Computed values

Calculations on LaNiGa3 (I-4m2) with HSE06 yield a cell volume per atom of 18.7 A^3/atom.
With mBEEF, we obtain for tetragonal LaVO4 (#141) (under 4.5 GPa) a cell volume per atom of 14.7 A^3/atom. Experiment gives LaVO4 (P21/c) at ambient pressure a volume of 13.91 Å³/atom (diffraction).
Calculations on ScAgS2 (#164) with r2SCAN yield a cell volume per atom of 19.3 A^3/atom.
With PBEsol, we obtain for Ir2RhCu (I-4m2) a cell volume per atom of 13.3 A^3/atom.
Calculations on Sc6CuAuIn4 (#139) with SG4 yield a cell volume per atom of 20.5 A^3/atom.
With HSE06, we obtain for Ni6Zn2C (#225) a cell volume per atom of 10.5 A^3/atom.
With BLYP, we obtain for KAgZrF6 (P312) a cell volume per atom of 19.7 A^3/atom.
Calculations on SrBeSbH (#156) (ε_[0001] = -1.5%, uniaxial) with r2SCAN+rVV10 yield a cell volume per atom of 18.9 A^3/atom.
With HSEsol, we obtain for LiAuC2 (P-6m2) a cell volume per atom of 15.9 A^3/atom.
With HISS, we obtain for Hf2SnSb3 (P-4m2) a cell volume per atom of 23.4 A^3/atom.
Calculations on ordered Sn0.5Si0.5O2 (#30) with PBEsol yield a cell volume per atom of 9.8 A^3/atom.
Calculations on Ti2Nb (#139) with PBEsol yield a cell volume per atom of 16.8 A^3/atom.
With r2SCAN, we obtain for α2-Ti3Al a cell volume per atom of 16.6 A^3/atom. In experiments on it, the volume is 16.72 Å³/atom (300 K, diffraction).
With LDA, we obtain for Ga2CS (I-42d) a cell volume per atom of 15.4 A^3/atom.
Calculations on hcp Ag (+1% (11-20) biaxial strain) with LDA yield a cell volume per atom of 16.3 A^3/atom. In experiments on unstrained Ag (P63/mmc), the volume is 17.81 Å³/atom (diffraction).
With r2SCAN, we obtain for Ba2SrMoO6 (Fm-3m) a cell volume per atom of 15.9 A^3/atom.
Calculations on CuInSe2 (#115) with LDA yield a cell volume per atom of 23.3 A^3/atom. Measurements on CuInSe2 (I-42d) find a volume of 24.24 Å³/atom (diffraction).
Calculations on Zr2PdAl3 (R-3m) with PBEsol yield a cell volume per atom of 17.0 A^3/atom.
Calculations on CsRbH2S2 (Pm) with PBEsol yield a cell volume per atom of 27.7 A^3/atom.
Calculations on Bi2In2S5O (#1) with r2SCAN yield a cell volume per atom of 23.4 A^3/atom.
Calculations on Ti3GaC (#221) with r2SCAN yield a cell volume per atom of 14.3 A^3/atom.
With r2SCAN, we obtain for AuBiW2O8 (#2) a cell volume per atom of 13.9 A^3/atom.
Calculations on HfGe3S2Se6 (#6) with optB88-vdW yield a cell volume per atom of 23.9 A^3/atom.
Calculations on K3Na6As2P (Immm) (+3% biaxial strain in the (010) plane) with r2SCAN yield a cell volume per atom of 25.1 A^3/atom.
Calculations on Zr2TaSiC4 (P3m1) (+1.5% biaxial strain in the (11-20) plane) with HSE06 yield a cell volume per atom of 14.4 A^3/atom.
With TM, we obtain for ordered CdPbP0.5Sb1.5 (#5) a cell volume per atom of 33.1 A^3/atom.
With HSE06, we obtain for Ba3OS2 (#164) a cell volume per atom of 28.5 A^3/atom.
Calculations on BaTiO3 (#148) with PET-OMat-S (machine-learned potential) yield a cell volume per atom of 14.9 A^3/atom. As measured, BaTiO3 (R3m) has a volume of 12.83 Å³/atom (diffraction).
Calculations on AlBNP (P3m1) (at 5 GPa) with PET-MAD-S 1.6+D3(BJ) (machine-learned potential) yield a cell volume per atom of 11.0 A^3/atom.
With HSEsol, we obtain for ScTiZr6Cu4 (#107) (+2.4% (001) biaxial strain) a cell volume per atom of 18.8 A^3/atom.
Calculations on TiTaMnNi (#216) (+1% (001) biaxial strain) with OFR2 yield a cell volume per atom of 13.6 A^3/atom.
Calculations on Y3Au2Ga (#123) with r2SCAN+D3(BJ) yield a cell volume per atom of 22.6 A^3/atom.